r²SCAN gives LaZrGe (P4/nmm) an average volume per atom of 25.7 Å³ per atom.
r2SCAN0 gives In2AlBAs4 (Amm2) (+2.25% (001) biaxial strain) an average volume per atom of 23.1 Å³ per atom.
MACE-MPA-0 (machine-learned potential) predicts that Mg5TaO6 (C2/m) has an average volume per atom of 10.1 Å³ per atom.
r²SCAN predicts that NaGaIn2Cl6 (R-3) has an average volume per atom of 26.0 Å³ per atom.
PBEsol predicts that Cs2PtS2 (Immm) has an average volume per atom of 28.0 Å³ per atom.
r²SCAN gives K2PbSe2O8 (R-3m) an average volume per atom of 15.3 Å³ per atom.
PET-OMat-S (machine-learned potential) gives YHf2Rh3 (P4/mmm) an average volume per atom of 18.5 Å³ per atom.
SevenNet-l3i5 (machine-learned potential) predicts that Bi2Si2O7 (C2/m) (at a pressure of 3 GPa) has an average volume per atom of 14.0 Å³ per atom.
PET-OMAD-S (machine-learned potential) predicts that Ge5Si3 (R3m) has an average volume per atom of 21.6 Å³ per atom.
PBEsol predicts that CrFe4Co (F-43m) (remark: doubtful) has an average volume per atom of 11.0 Å³ per atom.
SOGGA11 gives TaCoGe (P6_3mc) an average volume per atom of 15.2 Å³ per atom.
HSE06 gives MgTe (F-43m) an average volume per atom of 33.7 Å³ per atom. In experiments on MgTe (P63mc), the volume is 32.42 Å³/atom (diffraction).